Calculated properties

According to r2SCAN, Tl5AuO2Se (No. 123) (remark: doubtful: two programs disagree under PBEsol) has a c-axis lattice parameter of 9.356 Å.

According to PBEsol, Zn4HgO5 (I4/m) (remark: doubtful) has a c-axis lattice parameter of 4.347 Å.

At the PBEsol level, Sn7S6Se (No. 148) ((11-20)-plane biaxial strain: +0.75%) shows a c-axis lattice parameter of 10.08 Å, a theoretical density of 5.397 g cm⁻³, a ⟨d_NN⟩ of 2.856 Å, a shortest S–X distance (X in the first shell) of 2.840 Å, a first-shell S bond distance (max.) of 2.926 Å and a strain perpendicular to the (11-20) plane of -0.700 %.

At the r2SCAN+rVV10 level, Ti2Se3 (R-3m) (+2% uniaxial strain along [11-20]) shows a c-axis lattice parameter of 26.91 Å, a theoretical density of 5.336 g cm⁻³, a ⟨d_NN⟩ of 2.555 Å, a shortest Ti–X distance (X in the first shell) of 2.545 Å, a first-shell Ti bond distance (max.) of 2.609 Å and a mean lateral strain ε_lat of -0.528 %.

As measured, unstrained MnPd3 (I4/mmm) has a = 3.913, c = 15.496 Å (diffraction). According to r2SCAN, D023 MnPd3 ((100)-plane biaxial strain: +1%) has a c-axis lattice parameter of 15.76 Å, a theoretical density of 10.33 g cm⁻³, a ⟨d_NN⟩ of 2.754 Å, a shortest Mn–X distance (X in the first shell) of 2.745 Å, a first-shell Mn bond distance (max.) of 2.810 Å and a strain perpendicular to the (100) plane of -1.436 %.

Experimentally, unstrained NbSe2 (4H, P63/mmc) has a = 3.44, c = 25.24 Å (phase reported at Nb excess x 0.05-0.17). Experimentally, unstrained NbSe2 (hexagonal, P63/mmc) has a density of 6.3 g/cm³ (298 K). At the r2SCAN+D3(BJ) level, NbSe2 (niobium diselenide) (No. 194) (+3% [1-100] uniaxial strain) shows a c-axis lattice parameter of 24.81 Å, a theoretical density of 6.303 g cm⁻³, a ⟨d_NN⟩ of 2.598 Å, a shortest Nb–X distance (X in the first shell) of 2.598 Å, a first-shell Nb bond distance (max.) of 2.623 Å and a mean lateral strain ε_lat of -0.631 %.

When unstrained CaC4O4 (SrADC type, tetragonal, I41/amd) is measured, a = 6.878, c = 10.201 Å (300 K, X-ray diffraction). According to HSE06, CaC4O4 (calcium squarate) (No. 141) (+1.6% [100] uniaxial strain) has a c-axis lattice parameter of 10.22 Å, a theoretical density of 2.026 g cm⁻³, a ⟨d_NN⟩ of 1.367 Å, a shortest C–X distance (X in the first shell) of 1.203 Å, a first-shell C bond distance (max.) of 1.256 Å and a mean lateral strain ε_lat of -0.194 %.

At the r2SCAN level, VRu5ZrN7 (No. 160) (remark: doubtful) shows a c-axis lattice parameter of 50.27 Å.